DFT results

lanthanum rhodium oxide (LaRhO$_3$) (space group Pnma, #62) was studied in revPBE, where its E$_f$ equals -1.96 eV atom⁻¹.

InNaTe$_2$ (space group I4/mcm, #140) was studied in HSEsol, where its E$_f$ equals -0.70 eV atom⁻¹.

LaCu2 (space group P6/mmm) was studied in PET-OMat (a learned potential that was trained on PBE), at its own relaxed structure and not DFT's, where its E$_f$ equals -0.23 eV atom⁻¹.

rutile stannic oxide was studied in r2SCAN+D3, where its E$_f$ equals -1.93 eV atom⁻¹. In the lab, it shows a formation enthalpy of -138.8 kcal/mol (rutile).

Within vdW-DF3-opt2, EuCd2P2 (space group #164) is found to have an E$_f$ of -0.64 eV atom⁻¹.

Within r²SCAN, NaCl-type lanthanum monosulphide is found to have an E$_f$ of -2.44 eV atom⁻¹. In experiments on it, the formation enthalpy is -456 kJ/mol (298 K).

chalcopyrite lithium gallium ditelluride was studied in r2SCAN+rVV10, corrected for spin-orbit coupling, where its E$_f$ equals -0.71 eV atom⁻¹.

ScAlO3 perovskite (space group Pnma) was studied in r2SCAN+D3, where its E$_f$ equals -3.62 eV atom⁻¹.

Within PBE, monoclinic copper germanium sulphide is found to have an E$_f$ of -0.33 eV atom⁻¹. Experimentally, Cu2GeS3 (Cc) has a formation enthalpy of -213.7 kJ/mol (298 K, EMF with Cu4RbCl3I2 solid electrolyte).

Within vdW-DF-cx, selenium(IV) oxide (SeO$_2$) (space group P4$_2$/mbc, #135) is found to have an E$_f$ of -0.73 eV atom⁻¹. In experiments on it, the formation enthalpy is -230 kJ/mol (298 K).

hexavanadium tridecaoxide (V$_6$O$_{13}$) (space group C2/m, #12) was studied in PBE+U, where its E$_f$ equals -2.41 eV atom⁻¹. In experiments on V6O13 (C2/m), the formation enthalpy is -1062 kcal/mol (298 K).

c-trizirconium tetranitride (space group I$\bar{4}$3d, #220) was studied in vdW-DF2, where its E$_f$ equals -1.53 eV atom⁻¹.

Heusler Ru2MnGa (space group Fm-3m) was studied in vdW-DF-cx, where its E$_f$ equals -0.24 eV atom⁻¹.

B$_3$Ba$_5$FO$_9$ (space group Pnma, #62) was studied in revTPSS, where its E$_f$ equals -2.92 eV atom⁻¹.

demicheleite-(Cl) (BiSCl) (space group Pnma) was studied in BEEF-vdW, where its E$_f$ equals -0.74 eV atom⁻¹. Experiment gives it a formation enthalpy of -207.5 kJ/mol (powder, 298 K, decomposition pressure measurements).

Within PBE0, demicheleite-(Br) (bismuth sulfide bromide) is found to have an E$_f$ of -0.59 eV atom⁻¹. Measurements on it find a formation enthalpy of -168 kJ/mol (give or take 0.02, at 298 K, from decomposition pressures).

Within r2SCAN+D4, tetrahedrite Cu$_{12}$S$_{13}$Sb$_4$ is found to have an E$_f$ of -0.31 eV atom⁻¹. When Cu12S13Sb4 (I-43m) is measured, the formation enthalpy is -929.8 kJ/mol (powder, 298 K, EMF with a Cu+ solid electrolyte).

Within PBE+U, rock-salt chromium mononitride (space group Fm$\bar{3}$m, #225) is found to have an E$_f$ of -0.42 eV atom⁻¹. Experimentally, it has a formation enthalpy of -123.1 kJ/mol, or -0.6379 eV/atom (298 K).

B2 GaRu was studied in r2SCAN+rVV10, where its E$_f$ equals -0.34 eV atom⁻¹. Experiment gives GaRu (Pm-3m) a formation enthalpy of -70.8 kJ/mol (powder, high-temperature direct synthesis calorimetry).

Within optB88-vdW, KBO2 (space group R-3c) is found to have an E$_f$ of -2.51 eV atom⁻¹. In experiments on it, the formation enthalpy is -981.6 kJ/mol (298.15 K).

Within PBE, beta-Na2S2 (space group P63/mmc) is found to have an E$_f$ of -0.84 eV atom⁻¹. Measurements on it find a formation enthalpy of -398 kJ/mol (powder, 298.15 K, experimental value quoted from the National Bureau of Standards tables).

Within revPBE, L12 FeNi$_3$ is found to have an E$_f$ of -0.10 eV atom⁻¹.

cubic uranium(IV) oxide was studied in LDA, where its E$_f$ equals -3.52 eV atom⁻¹. Measurements on UO2 (Fm-3m) find a formation enthalpy of -1084 kJ/mol (CaF2 type, 298 K).

Within RPBE, niobium(V) bromide (NbBr$_5$) (space group P$\bar{1}$, #2) (remark: it relaxed far from the starting structure) is found to have an E$_f$ of -0.92 eV atom⁻¹. Measurements on NbBr5 (phase not stated) find a formation enthalpy of -131.53 kcal/mol (298 K).